C4H5N3O2 (P1): theory against experiment

Volume: calculated: HSE06+D3(BJ) 9.719 Å³/atom; PET-MAD-S 1.6+D3(BJ) (machine-learned potential) 9.436 Å³/atom; r2SCAN+D3(BJ)-ATM 9.371 Å³/atom; PET-OMat-S+D3(BJ) (machine-learned potential) 9.393 Å³/atom; HSE06+D3 9.561 Å³/atom; PBEsol+D3(BJ) 9.193 Å³/atom; r2SCAN+D4 9.32 Å³/atom; r2SCAN+rVV10 9.11 Å³/atom; rVV10 9.263 Å³/atom; r2SCAN+D3(BJ) 9.283 Å³/atom; optPBE-vdW 9.652 Å³/atom | expt.: 9.69 Å³/atom (105 K, diffraction)